First-principles data

Within r²SCAN+rVV10, Ir5Pd in P4/mmm is found to have an average volume per atom of 14.2 Å³ per atom.
Within r²SCAN, Nb8Ti in I4/mmm ((100) in-plane biaxial strain of -2.4%) is found to have an average volume per atom of 17.5 Å³ per atom.
C36H32O4 in P-1 (pressure: 1 GPa) was studied in rVV10, where its average volume per atom equals 8.6 Å³ per atom. Measurements on C36H32O4 (P-1) at ambient pressure find a volume of 9.74 Å³/atom (293 K, diffraction).
Na2Ga2SeTe3 in Fmm2 ((010) in-plane biaxial strain of +2.4%) was studied in PBEsol, where its average volume per atom equals 27.4 Å³ per atom.
Within r²SCAN+rVV10, Ti5Mo4Ir in P4/mmm is found to have an average volume per atom of 15.4 Å³ per atom.
KLiZnS2 in I-4m2 was studied in HSE06, where its average volume per atom equals 20.9 Å³ per atom.
AgInTe2 in P21 was studied in PBEsol, where its average volume per atom equals 33.2 Å³ per atom. In the lab, AgInTe2 (I-42d) shows a volume of 33.02 Å³/atom (diffraction).
Ba2MnPtN in P4/mmm (pressure: 4 GPa) was studied in HSE06, where its average volume per atom equals 23.2 Å³ per atom.
C12H12N2S2 in P-1 (pressure: 3 GPa) was studied in r²SCAN+D3(BJ), where its average volume per atom equals 8.7 Å³ per atom.
TaSn4S6Se4 in P3m1 was studied in r²SCAN+rVV10, where its average volume per atom equals 23.6 Å³ per atom.
3R-AgScO2 was studied in SevenNet-l3i5+D3(BJ) (machine-learned potential), where its average volume per atom equals 13.8 Å³ per atom.
CdAl2O4 in Imma (+3% biaxial strain in the (001) plane) was studied in MACE-MPA-0 (machine-learned potential), where its average volume per atom equals 11.3 Å³ per atom.
NbMo2Se2Te4 in P3m1 was studied in r²SCAN+rVV10, where its average volume per atom equals 25.2 Å³ per atom.
Mn8Co10NiPd in I4/mmm was studied in PBEsol, where its average volume per atom equals 11.2 Å³ per atom.
Within r²SCAN, InAlP2 in P-4m2 is found to have an average volume per atom of 22.9 Å³ per atom.
AmSb in R-3m was studied in r²SCAN, where its average volume per atom equals 32.6 Å³ per atom. In experiments on AmSb (Fm-3m), the volume is 30.37 Å³/atom (diffraction).
Y5O in R-3m was studied in r²SCAN, where its average volume per atom equals 26.7 Å³ per atom.
LaCuAl4Ge2 in R-3m was studied in BEEF-vdW, where its average volume per atom equals 20.3 Å³ per atom.
Within SevenNet-0 (machine-learned potential), CrVTiN3 in P3m1 (remark: not the ground state) is found to have an average volume per atom of 9.0 Å³ per atom.
Within PET-OMAD-S (machine-learned potential), B2Sc3N4P in I-4m2 is found to have an average volume per atom of 11.8 Å³ per atom.
Within MACE-MPA-0 (machine-learned potential), CrZn in Pm-3m is found to have an average volume per atom of 14.4 Å³ per atom.
Within r²SCAN, Mg6OsS6O2 in I4/mmm is found to have an average volume per atom of 16.8 Å³ per atom.
Within r²SCAN+D3(BJ), WSeS in C2/m is found to have an average volume per atom of 19.2 Å³ per atom.
C17H15NO4 in P1 (at 6 GPa) was studied in rVV10 (remark: doubtful: the cell isn't fully relaxed), where its average volume per atom equals 7.6 Å³ per atom. In experiments on C17H15NO4 (P1) at ambient pressure, the volume is 10.02 Å³/atom (293 K, diffraction).